DFT results

formula; symmetry; system; method; remark; calculated G₀W₀ quasiparticle band gap [eV]; experimental value
orthorhombic tin oxide SnO; Cmce; -; G0W0 from r2SCAN; -; 2.34; SnO (P4/nmm): band gap 0.7 eV (indirect, optical absorption)
monoclinic strontium tungsten oxide Sr7W4O19; C2/m; -; G0W0 from r2SCAN; -; 4.72; -
tetragonal SiSe2; I-42d; -; G0W0 from r2SCAN; -; 3.90; SiSe2 (phase not stated): band gap 2.4 eV
trigonal scandium indium oxide Sc2In4O9; P-3c1; -; G0W0 from r2SCAN; -; 4.36; -
monoclinic Ca2P2Se6; P21/c; -; G0W0 from r2SCAN; -; 3.65; -
trigonal intermetallic CaMg2Bi2; P-3m1; -; G0W0 from r2SCAN; -; 1.48; -
LaGaSe2; R-3m; -; G0W0 from r2SCAN; -; 1.64; -
LiBC; P63/mmc; -; G0W0 from r2SCAN; -; 1.68; -
βII-VLi3O4; -; -; G0W0 from r2SCAN; -; 6.99; optical gap 3.87 eV (single crystal, UV-visible transmission edge)
orthorhombic potassium holmium fluoride K2HoF5; Pnma; -; G0W0 from r2SCAN; 4f levels left out; 11.62; -
wurtzite-derived BeSiN2; -; atoms: as cut; G0W0 from r2SCAN; -; 7.40; -
tetragonal Ga2SiTe; I-42d; -; G0W0 from r2SCAN; -; 1.55; -